First-principles data

a-AlF₃, reaction Al* + F* + SiH4(g) → AlH* + SiH3F(g) at a top Al atom (originally bonded to 5 F), 1.39 nm² slab cell | ωB97M-V//r2SCAN+rVV10 (remark: not checked against measurements; one site of one small amorphous model) | energy change on ligand uptake: 0.58 eV
4H-silicon carbide, V_Si–Mg_Si complex, 4H polytype, charge +1, spin 3/2, on the quasi-cubic site of Si and the quasi-cubic site of Si, about C1 symmetry, nucleus: Si with 4 C at 1.85 to 1.90 Å, 1.85 Å from the atom with the most spin | DD-PBE0 on HSE06 geometries (remark: a state with opposed spins is lower; the ground state is unsure; the isotropic part lacks core polarization) | Si-29 contact hyperfine constant: 16.5 MHz | anisotropic HF interaction constant b for ²⁹Si (defined by A∥ = a + 2b): 0.39 MHz
oxygen vacancy (V_O) in the vicinity of the Si₄O₅N₂/Si(001) interface, 0.3 Å into the amorphous Si4O5N2 from interface 1, total charge 0, reaction: Si-Si + H2 → Si-H + H-Si | DFT-r2SCAN (remark: one path at one site in one model; only H's modes are counted; not checked against measurements) | ZPE(TS) − ZPE(initial state), H isotope: -0.016 eV | ZPE correction to Ea,fwd with D in place of H: -0.012 eV | zero-point energy correction to the reverse barrier for hydrogen: -0.100 eV | ΔE_ZPE,rev (D): -0.071 eV | zero-point energy of the products minus that of the reactants, with hydrogen: 0.083 eV | reaction ZPE change, products minus reactants, with D: 0.059 eV
bare TiN(100), reaction Mo(PhEt)2 → Mo(PhEt)* + PhEt* (Mo(PhEt)2 = bis(ethylbenzene)molybdenum) at a full inhibitor layer of acetic acid (bound by AcOH → C2H3O2* + ½ H2; 5.6 per nm²), less one molecule per cell,, 1.78 nm² cell | r2SCAN+rVV10 (remark: not checked against measurements) | reaction energy to the adsorbed products, relative to the separated reactants: -0.99 eV
hydroxylated monoclinic HfO₂(1̄11) surface (2.3 terminal OH/nm², 2.3 bridging OH/nm²), surface Hf atom (bonded to 6 O, and to N of the adsorbate; 1.8 Å below the adsorbate-free surface's top heavy atom; one of 2 alike) beside the adsorbed product of the step O-H* + HfCp(NMe2)3 → O-Hf(NMe2)3* + CpH, surface coverage 0.76 nm⁻² | HSE06 ΔSCF on r2SCAN+rVV10 geometries (remark: its lab check passed, but had no case like this; the product may have lower forms; less sure for a transition metal in a compound) | ΔBE(Hf 4f7/2) vs. the substrate peak: 0.00 eV
gas-phase reaction RuO2 → RuO + O | CCSD(T)//PBE0-D3(BJ) (remark: not checked against measurements; a large T1 diagnostic; spin-orbit coupling is treated only roughly) | enthalpy change for the reaction at 298 K: 532.2 kJ mol⁻¹
CuYSi (P6₃/mmc) | DFT-r2SCAN | a-axis length: 4.094 Å | lattice constant c: 7.696 Å; vs experimental value: a = 4.147, c = 7.448 Å (diffraction)
aqueous cleavage of the Si-B bond of Si(OH)3-BH3⁻ (a cluster model of boron-doped silicon) by water, model with 3 extra explicit waters, reacting directly in pure water without forming an adduct | LC-ωPBE-D3(BJ)/SMD//B3LYP-D4 (remark: this method missed its lab check) | G(product complex) − G(separated reactants) at 25 °C: -81.2 kJ mol⁻¹
amorphous indium gallium zinc oxide (In:Ga:Zn = 1:2:1 in atomic ratio) with interstitial oxygen, Fermi energy at EC, chemical potential set by ½O₂ | HISS (remark: a learned potential made the glass; not checked against measurements, and a related check on crystals missed) | standard deviation of the defect formation energy across sites (q = 0): 0.23 eV | standard deviation of the defect formation energy across sites (q = -2): 0.39 eV
β-Si3N4(0001) with 6.0 NH2 and 6.0 NH per nm², reaction N-H* + HfBr4 → N-HfBr3* + HBr (first ligand exchange), 1.50 nm² cell | r2SCAN+rVV10 | zero-point correction to ETS, with the separated reactants as the zero of energy: 0.00 eV | difference in zero-point energy between the separated products and the separated reactants (products minus reactants): -0.17 eV
the gas-phase dissociative electron attachment e⁻ + IrH3 → IrH2⁻ + H | PBE0-D3(BJ)//ωB97X-D3(BJ) (remark: not checked against measurements; a ground state's spin is unsure) | thermochemical threshold at 0 K: 2.25 eV
gas-phase dissociation Me-amd → CH3NCCH3 + NMe, parent molecule: the neutral radical of the N,N'-dimethylacetamidinato ligand | CCSD(T)//ωB97X-D3(BJ) (remark: not checked against measurements) | ΔE_diss(0 K): 3.42 eV